First-principles data

MS2 gives PtCd (P4/mmm) (remark: doubtful: it includes the strain energy of another functional's geometry) a formation energy of -0.33 eV/atom.
r2SCAN meta-GGA gives TiTaAl2 (P4/mmm) a formation energy of -0.37 eV/atom.
r2SCAN meta-GGA gives NiCuGa (P3m1, no. 156) a formation energy of -0.01 eV/atom.
SevenNet-0 (machine-learned potential) gives Mg2Ni3N (R-3m, no. 166) a formation energy of 0.07 eV/atom.
SCAN predicts that HfF2 (I4/mmm, no. 139) (remark: doubtful: it includes the strain energy of another functional's geometry) has a formation energy of -2.40 eV/atom.
DFT (PBE) gives PbGeO4 (I4_1md, no. 109) a formation energy of -1.13 eV/atom.
DFT (PBEsol) gives Al3PAs2 (I-4m2, no. 119) a formation energy of -0.47 eV/atom.
DFT-LDA gives GaCuS2 (P3m1, no. 156) a formation energy of -0.54 eV/atom.
PET-MAD-S 1.6 (machine-learned potential) gives TaZn2 (Fd-3m, no. 227) a formation energy of -0.17 eV/atom.
DFT (PBE) gives Ta3HfC4 (P4/mmm) a formation energy of -0.75 eV/atom.
PET-OMAD-S (machine-learned potential) gives KZnP (P63/mmc) a formation energy of -0.45 eV/atom.
DFT-LDA predicts that Li2AuSn (F-43m) has a formation energy of -0.60 eV/atom.
PET-OMat-S (machine-learned potential) gives TlH3 (Pm-3m) a formation energy of 0.54 eV/atom.
DFT (PBE) gives CoCuAl2 (Fm-3m, no. 225) a formation energy of -0.36 eV/atom.
DFT (PBEsol) gives Li3Ga2 (R-3m) a formation energy of -0.34 eV/atom.
r2SCAN meta-GGA predicts that MoZr3N4 (P-6m2, no. 187) has a formation energy of -1.41 eV/atom.
PBEsol+D3(BJ) predicts that AuAg2Sb (P-3m1, no. 164) has a formation energy of 0.09 eV/atom.
DFT (PBEsol) gives Cu3ScGa2O6 (C2/m, no. 12) a formation energy of -1.72 eV/atom.
DFT-LDA predicts that TiHfCAs (P3m1, no. 156) (remark: doubtful: it includes the strain energy of another functional's geometry) has a formation energy of -0.78 eV/atom.
MACE-MPA-0 (machine-learned potential) gives RuCuAl2 (P4/mmm, no. 123) a formation energy of -0.53 eV/atom.
DFT (PBEsol) gives ε-HfH2 (I4/mmm) a formation energy of -0.59 eV/atom. In experiments on HfH2 (I4/mmm), the formation enthalpy is -142 kJ/mol (H2 reaction calorimetry at 334 K).
r2SCAN meta-GGA gives calcium dichloride (CaCl2) (Fm-3m, no. 225) a formation energy of -2.68 eV/atom. Measurements on CaCl2 (hydrophilite, Pnnm) find a formation enthalpy of -795.8 kJ/mol (298.15 K).
BLYP gives WTiN (Pmn21) a formation energy of -0.90 eV/atom.
MACE-MPA-0 (machine-learned potential) gives tetragonal caesium superoxide (I4/mmm, no. 139) a formation energy of -1.05 eV/atom. As measured, it has a formation enthalpy of -286 kJ/mol (298 K, Kubaschewski thermochemical tables).